{"compound": "LuHf2ZrC2N2", "space_group": "Pmma", "method": "r2SCAN meta-GGA", "E_form [eV/atom]": -1.6}
{"compound": "CsAgZn12Al2", "space_group": "P321", "method": "r2SCAN+rVV10", "calculated density [g/cm3]": 6.08, "cohesive energy (E_coh) [eV/atom]": 1.98, "density of states at the Fermi level [per eV per atom]": 0.244}
{"compound": "CoGeTeO6", "space_group": "P-42_1m", "method": "r2SCAN+U", "maximum local magnetic moment [μB]": 2.56, "magnetisation μ0M [T]": 0.00, "energy change from FM to the most stable non-FM ordering [meV per magnetic atom]": -10.2}
{"compound": "NbAlSb", "space_group": "P4/nmm", "method": "r2SCAN meta-GGA", "E_form [eV/atom]": -0.3}
{"compound": "MnNi12Si12", "space_group": "Pmmm", "method": "r2SCAN meta-GGA", "E_form [eV/atom]": -0.4}
{"compound": "Tl3In2AlSe6", "space_group": "I4/mcm", "method": "r2SCAN+rVV10", "E_form [eV/atom]": -0.7}
{"compound": "PbSiTeO6", "space_group": "P312", "method": "HSE06 hybrid DFT", "theoretical direct band gap [eV]": 4.05, "theoretical Eg (with SOC) [eV]": 3.70}
{"compound": "Be4TeSe3", "space_group": "R3m", "method": "r2SCAN+rVV10", "rigidity modulus [GPa]": 52, "modulus of elasticity in tension [GPa]": 127}
{"compound": "ThSb", "space_group": "Fm-3m", "method": "r2SCAN+rVV10", "volume per atom [A^3/atom]": 32, "measured": "volume 31.52 Å³/atom (diffraction)"}
{"compound": "Au7SnRuSb7F48", "space_group": "P1", "method": "r2SCAN+rVV10", "bulk modulus B [GPa]": 29}
{"compound": "Hf2WB6", "space_group": "R-3m", "system": "hydrogen at an interstitial site", "method": "r2SCAN meta-GGA", "binding energy (BE) of one additional H atom [eV]": -2.32, "lattice volume expansion due to a single hydrogen interstitial [Å3]": 4.7, "change in total magnetization of the cell upon insertion of one H atom [μB]": 0.00}
{"compound": "UScC2", "space_group": "R-3m", "method": "r2SCAN meta-GGA", "maximum local magnetic moment [μB]": 0.82, "magnetisation μ0M [T]": 0.00, "abs(P(EF)) [%]": 0.00, "energy change from FM to the most stable non-FM ordering [meV per magnetic atom]": -8}
{"compound": "K3ScBr6", "space_group": "C2/c", "method": "r2SCAN+rVV10", "E_form [eV/atom]": -2.0}
{"compound": "In2SiO4F2", "space_group": "Pnma", "method": "r2SCAN meta-GGA", "E_form [eV/atom]": -2.5}
{"compound": "Th3Ni3Sb4", "space_group": "I-43d", "method": "HSE06 hybrid DFT", "theoretical direct band gap [eV]": 1.19, "theoretical Eg (with SOC) [eV]": 0.90}
{"compound": "Ga2AlN3", "space_group": "P-4m2", "method": "r2SCAN meta-GGA", "E_form [eV/atom]": -1.0}
{"compound": "Mg6Zn4In3Te14", "space_group": "P-3m1", "method": "r2SCAN+rVV10", "calculated density [g/cm3]": 5.03, "energy relative to competing phases [meV atom⁻¹]": 65, "cohesive energy (E_coh) [eV/atom]": 2.89, "density of states at the Fermi level [per eV per atom]": 0.17}
{"compound": "SrLaCrO4", "space_group": "I4mm", "method": "r2SCAN+U", "volume per atom [A^3/atom]": 13}
{"compound": "Fe35Ga2Al7Si26", "space_group": "R-3", "method": "r2SCAN, with the LDA for the positron", "positron lifetime in the defect-free lattice [ps]": 92}
{"compound": "Rb5NaAl3O3(BO3)3", "space_group": "P1", "method": "r2SCAN meta-GGA", "calculated density [g/cm3]": 3.30, "energy relative to competing phases [meV atom⁻¹]": 62, "cohesive energy (E_coh) [eV/atom]": 5.39}
{"compound": "LaTaO4", "space_group": "P2/c", "method": "r2SCAN0", "E_form [eV/atom]": -3.6}
{"compound": "Ni6Cu3Ga2Si", "space_group": "Immm", "method": "r2SCAN meta-GGA", "net magnetization [μ_B/atom]": 0.0}
{"compound": "MnRhPdGa", "space_group": "I-4m2", "method": "r2SCAN meta-GGA", "maximum local magnetic moment [μB]": 3.97, "magnetisation μ0M [T]": 0.00, "abs(P(EF)) [%]": 0.00, "energy change from FM to the most stable non-FM ordering [meV per magnetic atom]": -65}
{"compound": "Ti9Nb3Sn3C8As3", "space_group": "Pm", "method": "DFT (PBEsol)", "volume per atom [A^3/atom]": 14}
{"compound": "(CO2)(SO2F2)", "space_group": "P-42_1m", "system": "(210) surface plane", "method": "r2SCAN+rVV10", "γ_surf [J m⁻²]": 0.1}
{"compound": "InHf2ZrS6", "space_group": "P-31m", "method": "r2SCAN+rVV10", "volume per atom [A^3/atom]": 26}
{"compound": "Zr3Os3GeP2", "space_group": "P-62m", "method": "r2SCAN meta-GGA", "theoretical energy gap [eV]": 0.0}
{"compound": "Ta4RePt2", "space_group": "P2_1/m", "method": "r2SCAN meta-GGA", "E_form [eV/atom]": -0.4}
{"compound": "Li3Ta8Ir8Al3Sn5", "space_group": "Pmm2", "method": "DFT (PBEsol)", "bulk modulus B [GPa]": 195}
{"compound": "BaSnS2", "space_group": "P21/c", "system": "In on Sn's site", "method": "the study of a defect (r2SCAN, along one configuration coordinate)", "room-temperature spectral width of the acceptor emission [eV]": 0.45, "Huang-Rhys factor of the defect": 30.0}
{"compound": "LaTa2Ru3", "space_group": "P4/mmm", "method": "r2SCAN meta-GGA", "rigidity modulus [GPa]": 74, "modulus of elasticity in tension [GPa]": 194}
{"compound": "Pt2Ga3Ge", "space_group": "Pn-3m", "method": "r2SCAN meta-GGA", "calculated density [g/cm3]": 10.58, "energy relative to competing phases [meV atom⁻¹]": 4, "cohesive energy (E_coh) [eV/atom]": 4.51, "density of states at the Fermi level [per eV per atom]": 0.42}